| Crystal | Space group | System | lab value | Functional | Remark | Result |
|---|---|---|---|---|---|---|
| Cu₂SiSe₃ | Cc | -1.6% equibiaxial strain in (010) | - | N12-SX | - | calculated direct gap Eg,dir 1.581 eV |
| Pb₃SeTe₂ | I4/mmm | 3 GPa | - | WC | doubtful: the gap is so narrow that the bands may be crossed or inverted | calculated direct gap Eg,dir 0.065 eV |
| Cd₃MgSTe₃ | P3m1 | - | - | r2SCAN | - | calculated direct gap Eg,dir 1.306 eV |
| C8H6N2S6 | P21/c | at 1 GPa | - | HSE06+D3(BJ) | - | calculated direct gap Eg,dir 1.223 eV; mh* (harmonic average over directions) 0.920 m_0 |
| CdK₄Cl₆ | R-3c | -3% equibiaxial strain in (0001) | - | evGW0@r2SCAN | - | calculated direct gap Eg,dir 7.297 eV |
| C₂H₁₂F₆N₆Ti | C2/m | +1.2% equibiaxial strain in (001) | - | r2SCAN0 | - | calculated direct gap Eg,dir 5.622 eV |
| Bi2O3 | P63mc | - | Bi2O3 (β, tetragonal, P-421c): band gap = 2.58 eV | HSE06 | - | calculated direct gap Eg,dir 2.560 eV |
| C₂H₆Se₆ | P2₁/c | -1.5% uniaxial deformation along [010] | - | vdW-DF3-opt2 | - | calculated direct gap Eg,dir 0.695 eV |
| SnZr₅N₈ | F-43m | - | - | DD-PBE0 | - | calculated direct gap Eg,dir 1.845 eV |
| cubic Mg₂Ge | - | +1% uniaxial deformation along [001] | unstrained Mg2Ge (Fm-3m): smallest direct gap = 1.64 eV | r2SCAN | - | calculated direct gap Eg,dir 1.626 eV |
| Be3CdS4 | P-43m | on the lattice of Be3ZnS4 | - | HSE06 | - | calculated direct gap Eg,dir 4.043 eV |
| WMo3SSe7 | P3m1 | - | - | HSE06 | - | calculated direct gap Eg,dir 1.190 eV |
| Hf₂InRbO₆ | P4/mmm | - | - | HSE06 | - | calculated direct gap Eg,dir 3.239 eV |
| SnC | P3m1 | - | - | HSE06 | - | calculated direct gap Eg,dir 1.688 eV; mh* (harmonic average over directions) 0.257 m_0 |
| CdZn₅S₂Se₄ | P1 | - | - | HSE06 | - | calculated direct gap Eg,dir 2.478 eV |
| InGa4N5 | Cm | at 3 GPa | InGa4N5 (alloy, P63mc): band gap = 2.58 eV (film, 51 nm, band-edge photoluminescence peak) | HSE06 | - | calculated direct gap Eg,dir 2.309 eV |